According to HISS, Li replacing Au (Li_Au) in AuCo2Si4 (R-3m) (sublattice concentration 1/4) has an electronic DOS in a window of about ±0.4 eV centered on the Fermi energy of 0.277 states/eV per atom.
According to HSE06, Si substituting for In in Mg2Ni3In3 (P63/mcm) (1 in 12) has an electronic DOS in a window of about ±0.4 eV centered on the Fermi energy of 0.270 states/eV per atom.
According to r²SCAN+SOC, a neutral Pt vacancy (11-fold site) in Pt2Zn3Sn2 (P63/mmc) (42-atom cell) has an electronic DOS in a window of about ±0.4 eV centered on the Fermi energy of 0.265 states/eV per atom.
At the OFR2 level, Bi substituting for Sn in RhSn2 (Fm-3m) (1 in 16) shows an electronic DOS in a window of about ±0.4 eV centered on the Fermi energy of 0.383 states/eV per atom.
According to HSE06, Au2SbSn2 (Cmc21) has an electronic DOS in a window of about ±0.4 eV centered on the Fermi energy of 0.341 states/eV per atom.
At the r2SCAN level, Pb substituting for Nb in delta′-NbN (P63/mmc) (1 in 18) shows an electronic DOS in a window of about ±0.4 eV centered on the Fermi energy of 0.238 states/eV per atom.
At the TM level, Ag replacing W (Ag_W) in monoclinic tungsten diphosphide (10% Ag doping) shows an electronic DOS in a window of about ±0.4 eV centered on the Fermi energy of 0.371 states/eV per atom.
According to r²SCAN+SOC, Au replacing Ta (Au_Ta) (site 1 of 3) in pentatantalum trisilicide (Fmmm) (sublattice concentration 1/20) has an electronic DOS in a window of about ±0.4 eV centered on the Fermi energy of 0.366 states/eV per atom.
At the r2SCAN level, Cl replacing S (Cl_S) (site 1 of 2) in CoCsS2 (Immm) (sublattice concentration 1/16) shows an electronic DOS in a window of about ±0.4 eV centered on the Fermi energy of 0.364 states/eV per atom, a DOS spin polarization near E_F of 34.26 %, a net magnetic moment of the simulation cell (spin only) of 30.37 Bohr magnetons and a largest atomic spin magnetic moment of 2.554 Bohr magnetons.
At the BEEF-vdW level, Au replacing Pd (Au_Pd) (4-fold site) in As2BiPd7 (Fmmm) (sublattice concentration 1/21) shows an electronic DOS in a window of about ±0.4 eV centered on the Fermi energy of 0.482 states/eV per atom.
According to rMS-RPBEl, Au replacing Cu (Au_Cu) in T′-lanthanum cuprate (sublattice concentration 1/5) has an electronic DOS in a window of about ±0.4 eV centered on the Fermi energy of 0.108 states/eV per atom.
At the HISS level, a neutral vacancy on the Se sublattice (V_Se) (site 1 of 5) in Se5SnTe5Zr4 (P3m1) (cell size N_atoms = 45) shows an electronic DOS in a window of about ±0.4 eV centered on the Fermi energy of 0.241 states/eV per atom.
At the PBEsol level, a neutral Hf-on-Mo antisite in HfMoSb (I4/mmm) (30-atom cell) shows an electronic DOS in a window of about ±0.4 eV centered on the Fermi energy of 0.443 states/eV per atom.
At the HSE06 level, Zn replacing Ge (Zn_Ge) (4-fold site) in Ge2Pt2Y (Cmme) (sublattice concentration 1/12) shows an electronic DOS in a window of about ±0.4 eV centered on the Fermi energy of 0.383 states/eV per atom.
At the r2SCAN level, IrO4W (I41md) shows an electronic DOS in a window of about ±0.4 eV centered on the Fermi energy of 0.454 states/eV per atom.
At the BLYP level, Ag replacing Ni (Ag_Ni) in CuLi2NiO4 (P2/m) (sublattice concentration 1/4) shows an electronic DOS in a window of about ±0.4 eV centered on the Fermi energy of 0.236 states/eV per atom.
According to r2SCAN, double perovskite Ba2FeO6W (Fm-3m) has an electronic DOS in a window of about ±0.4 eV centered on the Fermi energy of 0.252 states/eV per atom, a DOS spin polarization near E_F of -99.76 % and a largest atomic spin magnetic moment of 3.761 Bohr magnetons. When Ba2FeO6W (I4/m) is measured, the ordered moment is 3.49 μB (for Fe, 10 K, neutron powder diffraction).
According to HSEsol, As replacing Se (As_Se) (site 1 of 2) in Se2Ta2Te4W (P3m1) (sublattice concentration 1/8) (remark: doubtful: the cells may differ in a second way, such as a distortion that only some of them made, so their differences needn't come from the stated change) has an electronic DOS in a window of about ±0.4 eV centered on the Fermi energy of 0.423 states/eV per atom.
At the LDA level, Cu3Au-type Ir3Nb shows an electronic DOS in a window of about ±0.4 eV centered on the Fermi energy of 0.420 states/eV per atom.
According to r2SCAN, Al2In2N3P (Pm) has an electronic DOS in a window of about ±0.4 eV centered on the Fermi energy of 0.041 states/eV per atom.
According to HSE06, Sb replacing Pt (Sb_Pt) in α-diplatinum silicide (25% Sb doping) has an electronic DOS in a window of about ±0.4 eV centered on the Fermi energy of 0.326 states/eV per atom.
According to WC, P substituting for Ge in Y4SiGeS2 (I-4m2) (1 in 4) has an electronic DOS in a window of about ±0.4 eV centered on the Fermi energy of 0.211 states/eV per atom.
According to HSE06, B2Ni3Pd (Fmm2) has an electronic DOS in a window of about ±0.4 eV centered on the Fermi energy of 0.320 states/eV per atom.
At the WC level, Ge3Si3Y4 (Cm) shows an electronic DOS in a window of about ±0.4 eV centered on the Fermi energy of 0.363 states/eV per atom.